Computed values

Q: What does r2SCAN+rVV10 give for PtAg$_{2}$Br$_{5}$ (Cmcm, no. 63)?
A: The field gradient Vzz (Ag) is 5.73 ×10²¹ V/m² and the field gradient's asymmetry (Ag) is 0.97.

Q: What does r²SCAN give for YV2B6 (P6/mmm)?
A: The field gradient Vzz (B) is -0.75 ×10²¹ V/m², the field gradient's asymmetry (B) is 0.58, the quadrupole coupling size (B) is 0.741 MHz and the highest NQR line (B) is 0.391 MHz.

Task: estimate the r²SCAN result for Pt$_{4}$ScYSi$_{2}$ (Amm2, no. 38).
Answer: field gradient Vzz (Y) -3.26 ×10²¹ V/m², field gradient's asymmetry (Y) 0.44, field gradient Vzz (Sc) 1.08 ×10²¹ V/m², field gradient's asymmetry (Sc) 0.93, quadrupole coupling size (Sc) 5.76 MHz and highest NQR line (Sc) 1.12 MHz

Task: estimate the r2SCAN+rVV10 result for RhKH₂F₈ (P1̄, #2).
Answer: field gradient Vzz (H) 3.73 ×10²¹ V/m², field gradient's asymmetry (H) 0.01, quadrupole coupling size (H) 0.258 MHz and highest NQR line (H) 0.194 MHz

Task: estimate the r²SCAN result for TlBa2InO5 (Ima2).
Answer: field gradient Vzz (In) 15.1 ×10²¹ V/m², field gradient's asymmetry (In) 0.07, quadrupole coupling size (In) 282 MHz and highest NQR line (In) 46.9 MHz

Task: estimate the r²SCAN result for IrNiSi$_{2}$ (Pmm2, no. 25).
Answer: field gradient Vzz (Ni) 2.42 ×10²¹ V/m², field gradient's asymmetry (Ni) 0.93, quadrupole coupling size (Ni) 9.49 MHz and highest NQR line (Ni) 5.39 MHz

Task: estimate the r2SCAN+rVV10 result for Bi$_{4}$CaSr$_{5}$ (C2/m, no. 12).
Answer: field gradient Vzz (Ca) 4.08 ×10²¹ V/m², field gradient's asymmetry (Ca) 0.43, quadrupole coupling size (Ca) 4.02 MHz and highest NQR line (Ca) 0.845 MHz

Task: estimate the r²SCAN result for Zn$_{2}$CdMgS$_{4}$ (I-42m, no. 121).
Answer: field gradient Vzz (Mg) -0.70 ×10²¹ V/m², field gradient's asymmetry (Mg) 0.00, quadrupole coupling size (Mg) 3.38 MHz, highest NQR line (Mg) 1.01 MHz, field gradient Vzz (Cd) -2.05 ×10²¹ V/m² and field gradient's asymmetry (Cd) 0.00

Task: estimate the r²SCAN result for La2Rh2Zn (C2/c).
Answer: field gradient Vzz (La) 10.5 ×10²¹ V/m², field gradient's asymmetry (La) 0.84, quadrupole coupling size (La) 52.2 MHz, highest NQR line (La) 10.3 MHz, field gradient Vzz (Rh) -14.4 ×10²¹ V/m² and field gradient's asymmetry (Rh) 0.94

Task: estimate the r²SCAN result for Zr$_{2}$ON$_{2}$ (C2/m, no. 12).
Answer: field gradient Vzz (O) 1.25 ×10²¹ V/m², field gradient's asymmetry (O) 0.85, quadrupole coupling size (O) 0.771 MHz and highest NQR line (O) 0.209 MHz

Q: What does r²SCAN give for TaAs (P-6m2, no. 187)?
A: The field gradient Vzz (Ta) is -1.67 ×10²¹ V/m², the field gradient's asymmetry (Ta) is 0.00, the quadrupole coupling size (Ta) is 128 MHz, the highest NQR line (Ta) is 27.4 MHz, the field gradient Vzz (As) is -0.40 ×10²¹ V/m² and the field gradient's asymmetry (As) is 0.00.
Experiment gives TaAs (I41md) a field gradient asymmetry of 0.558 (for Ta, at the Ta site, at 4.2 K, by nuclear quadrupole resonance, on powdered single crystals).

Task: estimate the r²SCAN result for Li4Ca3Ge2N6 (C2/m).
Answer: field gradient Vzz (Li) 0.20 ×10²¹ V/m², field gradient's asymmetry (Li) 0.19, quadrupole coupling size (Li) 0.196 MHz, highest NQR line (Li) 0.098 MHz, field gradient Vzz (Ge) -10.9 ×10²¹ V/m² and field gradient's asymmetry (Ge) 0.87

Task: estimate the r²SCAN result for Pt$_{2}$PdGe$_{4}$ (C2/m, no. 12).
Answer: field gradient Vzz (Pd) -4.38 ×10²¹ V/m², field gradient's asymmetry (Pd) 0.94, quadrupole coupling size (Pd) 69.8 MHz and highest NQR line (Pd) 18.7 MHz

Task: estimate the r²SCAN result for PtIr$_{2}$Ca$_{2}$ (Immm, no. 71).
Answer: field gradient Vzz (Ca) -2.84 ×10²¹ V/m², field gradient's asymmetry (Ca) 0.12, quadrupole coupling size (Ca) 2.80 MHz and highest NQR line (Ca) 0.600 MHz

Task: estimate the r²SCAN result for LaRhAgGa2 (P4/nmm).
Answer: field gradient Vzz (Ag) -0.94 ×10²¹ V/m² and field gradient's asymmetry (Ag) 0.00

Task: estimate the r2SCAN+rVV10 result for C$_{7}$H$_{11}$KO$_{9}$S (P-1, no. 2).
Answer: field gradient Vzz (K) -1.24 ×10²¹ V/m², field gradient's asymmetry (K) 0.97, quadrupole coupling size (K) 1.81 MHz, highest NQR line (K) 1.04 MHz, field gradient Vzz (S) -1.93 ×10²¹ V/m² and field gradient's asymmetry (S) 0.92